Task: estimate the hybrid DFT (HSE06) result for Ge in Cmcm.
Answer: calculated direct gap E_g,dir 0.829 eV

Task: estimate the hybrid DFT (HSE06) result for PbSnS2 in R3m.
Answer: calculated direct gap E_g,dir 1.557 eV

Q: What does r2SCAN+rVV10 give for SrCa2O3 in P-3m1 (at 12 GPa)?
A: The calculated direct gap E_g,dir is 4.053 eV.

Task: estimate the DFT (r2SCAN) result for Cs4TlI4Cl in I4 (-1.6% uniaxial deformation along [100]).
Answer: calculated direct gap E_g,dir 4.151 eV

Task: estimate the DFT (r2SCAN) result for AlGa3S4 in C2.
Answer: calculated direct gap E_g,dir 2.009 eV

Q: What does hybrid DFT (HSE06) give for Mg4ZnS2Se3 in Imm2 (-1.5% biaxial strain in the (001) plane)?
A: The calculated direct gap E_g,dir is 3.603 eV.

Q: What does LAK give for Ga4P2AsSb in I-4 (in the unit cell of Al4P2AsSb)?
A: The calculated direct gap E_g,dir is 1.457 eV.

Task: estimate the HISS result for Ba2Sn3O8 in C2/m (+1.5% biaxial strain in the (001) plane, other dimensions held).
Answer: calculated direct gap E_g,dir 5.250 eV, ΔE vs. the undeformed cell 5.269 meV/atom and mean in-plane stress (negative in compression) 3.412 GPa

Q: What does DFT-PBEsol give for Mg2CdZn3O6 in P3m1 ((10-10) plane strained biaxially by +1.6%, remaining dimensions unchanged)?
A: The calculated direct gap E_g,dir is 1.143 eV.

Task: estimate the hybrid DFT (HSE06) result for MgSbO2F in P21/m.
Answer: calculated direct gap E_g,dir 4.863 eV

Task: estimate the r2SCAN+D3(BJ)-ATM result for TeSe3O in P1 ((010) plane strained biaxially by +2%, remaining dimensions unchanged).
Answer: calculated direct gap E_g,dir 1.618 eV

Q: What does hybrid DFT (HSE06) give for B20 OsSi?
A: The calculated direct gap E_g,dir is 1.227 eV.
Measurements on it find a band gap of 0.34 eV (direct).

Q: What does EV93 give for PbHfO3 in R3m ((0001)-plane biaxial strain: -1.5%)?
A: The calculated direct gap E_g,dir is 3.504 eV.
As measured, unstrained PbHfO3 (perovskite, Pbam) has a band gap of 3.4 eV (optical measurement).

Q: What does DFT-PBEsol give for NbRuAs in F-43m?
A: The calculated direct gap E_g,dir is 1.518 eV.

Task: estimate the hybrid DFT (HSE06) result for TiGe2O6 in P-31m (on the lattice of TiSn2O6).
Answer: calculated direct gap E_g,dir 3.138 eV

Task: estimate the DD-RSH-CAM result for Al3P2As in I-4m2 ((001)-plane biaxial strain: +2%).
Answer: calculated direct gap E_g,dir 2.639 eV